hybrid DFT (HSE06) gives C40 VSi2 a volume of 12.4 Å³/atom. In the lab, it shows a volume of 12.82 Å³/atom (diffraction). r²SCAN+D3(BJ)-ATM+SOC predicts that ordered In0.5Ga0.5S0.25Se0.75 (space group Cm) has a volume of 26.3 Å³/atom. vdW-DF-cx gives NaCuC2 (space group P4/mmm) (+1% biaxial strain in the (110) plane) a volume of 17.5 Å³/atom. optB88-vdW predicts that wurtzite GaP ((10-10)-plane biaxial strain: +0.75%) has a volume of 21.0 Å³/atom. Measurements on unstrained GaP (F-43m) find a volume of 20.24 Å³/atom (diffraction). DFT (PBEsol) gives LiInTe2 (space group P-3m1) a volume of 26.2 Å³/atom. DFT (PBEsol) predicts that KGdTe2 (space group R-3m) (+0.8% uniaxial strain along [0001]) has a volume of 35.0 Å³/atom. When unstrained KGdTe2 (R-3m) is measured, the volume is 35.66 Å³/atom (diffraction). DFT (r2SCAN) gives Rb2VF4 (space group I4/mmm) ((001)-plane biaxial strain: +0.5%) a volume of 17.2 Å³/atom. PET-OMat-S (machine-learned potential) predicts that Sb2Te2Se (space group P2_1/m) has a volume of 32.5 Å³/atom. When Sb2Te2Se (R-3m) is measured, the volume is 30.32 Å³/atom (302 K, diffraction). HSE12 gives Sn6PbSi3 (space group R3m) a volume of 30.6 Å³/atom. DFT (PBEsol) predicts that BaP2O6 (space group P-31m) has a volume of 11.7 Å³/atom. As measured, BaP2O6 (P212121) has a volume of 14.08 Å³/atom (diffraction). MACE-MPA-0 (machine-learned potential) predicts that Li5Ga4 (space group P-3m1) has a volume of 15.2 Å³/atom. MACE-MPA-0 (machine-learned potential) predicts that La4Pb3GeO4 (space group I4mm) has a volume of 23.4 Å³/atom. hybrid DFT (HSE06) gives AuCuInGaTe3Se (space group P1) a volume of 28.9 Å³/atom. r²SCAN-L gives Ti2FeIr2PdAl2 (space group P-4m2) a volume of 14.1 Å³/atom. mBEEF gives SrMgHfPt2 (space group F222) a volume of 22.1 Å³/atom. DFT (r2SCAN) predicts that CsKPH (space group P3m1) has a volume of 31.7 Å³/atom.